According to HISS, rhombohedral InGa2BSb4 (R3m) (at 1 gigapascals) has an average volume per atom of 26.6 Å³/atom. At the PET-MAD-S 1.6 (machine-learned potential) level, Pt5CuP (P4/mmm) shows an average volume per atom of 14.8 Å³/atom. At the HSE06+D3 level, triclinic C8H6Br4 (P-1) (at 4 gigapascals) shows a calculated minimum vertical band gap of 4.094 eV. According to DFT (PBEsol), monoclinic platinum silver nickel silicide (Pt2AgNiSi4) (Pm) ((001) biaxial strain, ε = -1.5%) has an electronic density of states near the Fermi level (within about 0.2 eV) of 0.315 states/eV per atom, an energy difference ΔE with respect to the unstrained lattice of 4.445 meV per atom and a half-trace of the in-plane stress tensor (compression negative) of -3.138 GPa. According to DFT (r2SCAN), ZnS (P63mc) (at 2.5 GPa) has an average electron effective mass of 0.20 m_0. Experiment gives ZnS (phase not stated) at ambient pressure an electron mass of 0.28 m_e (at Γ). At the DFT (LDA) level, tetragonal Cs2HI (P4/mbm) ((001) biaxial strain, ε = -0.5%) shows a calculated minimum vertical band gap of 2.272 eV. According to PBEsol+D3(BJ), trigonal lithium sodium fluoride (LiNa2F6) (P321) has a calculated bandgap of 0.00 eV. At the DFT (PBEsol) level, monoclinic AgGe2As3 (Cc) shows a ΔE_f of 0.06 eV/atom. According to DFT (PBEsol), cubic antimony (Fm-3m) has an average volume per atom of 26.0 Å³/atom. Experiment gives Sb (Fm-3m) a volume of 24.49 Å³/atom (diffraction). At the DFT (r2SCAN) level, cubic ScNi4Zn intermetallic (F-43m) ((001) biaxial strain, ε = -0.75%) shows an average volume per atom of 12.4 Å³/atom. At the DFT (LDA) level, thortveitite-type indium disilicate ((010) biaxial strain, ε = -4.5%) shows a calculated bandgap of 2.86 eV. At the hybrid DFT (HSE06) level, rhombohedral CdGa4As4Se (R3m) shows a calculated minimum vertical band gap of 1.168 eV. According to DFT (PBEsol), TaNb2Al12 (Cm) has an average volume per atom of 16.7 Å³/atom. At the DFT (PBEsol) level, orthorhombic tantalum chromium carbide (TaCr2C) (Cmmm) shows a bulk elastic modulus of 269 GPa. According to PBEsol+D3(BJ), orthorhombic barium gallium selenide (BaGa2Se4) (Cccm) ((010) biaxial strain, ε = +2.25%) has a calculated bandgap of 1.82 eV. According to HSE06+D3, rhombohedral ZnAs2Te (R3m) ((0001) biaxial strain, ε = -0.5%) has a calculated bandgap of 0.81 eV. At the HISS level, trigonal NiAgPd2In2 intermetallic (P3m1) ((11-20) biaxial strain, ε = -2%) shows an average volume per atom of 15.8 Å³/atom. According to optPBE-vdW, Sr2Au2TiSe5 (C2/m) has an electronic density of states near the Fermi level (within about 0.2 eV) of 0.222 states/eV per atom. At the PBEsol+SOC level, RuCoCuAl (P4mm) (+4.5% shear strain between [001] and [110]) shows a magnetic moment per atom of 0.39 μB per atom. According to DFT (r2SCAN), monoclinic indium copper oxide (In4CuO7) (C2/m) has a ΔE_f of -1.47 eV/atom. According to PET-OMat-S (machine-learned potential), Ag2PdAuSn2 (P4/nmm) has a ΔE_f of -0.18 eV/atom. According to DFT (PBEsol), V2IrNi2Si4 (P3m1) (+1% uniaxial strain along [0001]) has an average volume per atom of 14.1 Å³/atom. At the DFT (PBEsol) level, TaW6Cu (P4/mmm) shows a bulk elastic modulus of 283 GPa. According to PET-OMat-S (machine-learned potential), trigonal Ta5W4 intermetallic (P-3m1) has an average volume per atom of 17.2 Å³/atom.